Computed values

According to DFT-PBE, the (010) ordered Hf0.5Ti0.5O2 surface [Pc, monoclinic] (14.2 Å film) has an electron affinity of 4.82 eV.

According to r2SCAN+D3(BJ), a two-dimensional structure of orthorhombic As (2 layers) has an electron affinity of 4.01 eV.

According to DFT-PBE, the (001) surface of cubic CsO4Cl [F-43m] (12.1 Å film) has an electron affinity of 1.71 eV.

According to DFT-PBE, the (11-20) Pb4SnSe5 surface [R-3m, rhombohedral] (4.4 Å film) has an electron affinity of 3.30 eV.

According to DFT-r2SCAN, the (110) TlPbI3 surface [Cmcm, orthorhombic] (4.4 Å film) has an electron affinity of 4.39 eV.

At the DFT-r2SCAN level, the (010) ordered Mg0.25Zn0.75O surface [Cm, monoclinic] (8.1 Å film) shows an electron affinity of 3.79 eV.

At the DFT-PBEsol level, the (11-20) CaMgS2 surface [R-3m, rhombohedral] (7.7 Å film) shows an electron affinity of 2.48 eV.

At the DFT-HSE06 level, the (010) surface of SnGeSeTe [R3m] (8.4 Å film) shows an electron affinity of 3.87 eV.

At the DFT-PBEsol level, the (010) InGaS3 surface [Cm, monoclinic] (7.6 Å film) shows an electron affinity of 4.63 eV.

According to PBE0@PBE, a two-dimensional structure of HfSSe [P3m1, trigonal] (2 layers) (remark: doubtful: the k-mesh, or the interpolation on it, may be too coarse) has an electron affinity of 4.36 eV.

At the DFT-r2SCAN level, a neutral vacancy on the Te sublattice (V_Te) (site 2 of 6) in a sheet of ScBiSb2Te6 (20-atom cell) (remark: doubtful) shows an electron affinity of 4.62 eV.

According to vdW-DF-cx, a two-dimensional structure of alpha-MoTe2 (2 layers) has an electron affinity of 3.93 eV. When MoTe2 (P63/mmc) is measured, the electron affinity is 4.14 eV (film, 5.6 nm, UPS valence edge combined with the Tauc gap).

At the DFT-PBE level, the (11-20) surface of CuPt-ordered In2AsSb [R3m] (4.5 Å film) shows an electron affinity of 3.52 eV.

At the DFT-PBE level, the (010) Pb3Sn2S5 surface [C2/m, monoclinic] (8.4 Å film) shows an electron affinity of 3.37 eV.

According to PW91, the (10-10) wurtzite MgTe surface (12.0 Å film) has an electron affinity of 3.44 eV.

According to DFT-HSE06, a (110) surface slab of Cs2PtBr6 (about 8 Å thick, with I for the outermost Br) has an electron affinity of 4.55 eV.

According to DFT-PBEsol, the (100) Mg2SnSiN4 surface [I-4, tetragonal] (9.4 Å film) has an electron affinity of 5.08 eV.

At the optB88-vdW level, a two-dimensional structure of CdI2-type PtSe2 (1 layer) shows an electron affinity of 4.60 eV.

At the DFT-PBE level, the (11-20) ordered Ga0.5Al0.5N surface [P3m1, trigonal] (9.4 Å film) shows an electron affinity of 3.41 eV.

At the r2SCAN+D4 level, a two-dimensional structure of BiSb3Te6 [Pm, monoclinic] (1 layer) shows an electron affinity of 4.11 eV.

According to PBE+D4, a sheet of GaS [P-6m2] (3 layers) has an electron affinity of 3.94 eV.

According to DFT-PBE, the (10-10) 2H-Ge surface (3.5 Å film, hydrogen-capped) has an electron affinity of 3.35 eV.

According to HSE06@PBE, a two-dimensional structure of ordered InSe0.5S0.5 [R3m, rhombohedral] (3 layers) (remark: doubtful) has an electron affinity of 4.82 eV.

At the DFT-PBEsol level, the (10-10) Ca2NH surface [P-3m1, trigonal] (9.0 Å film) shows an electron affinity of 1.22 eV.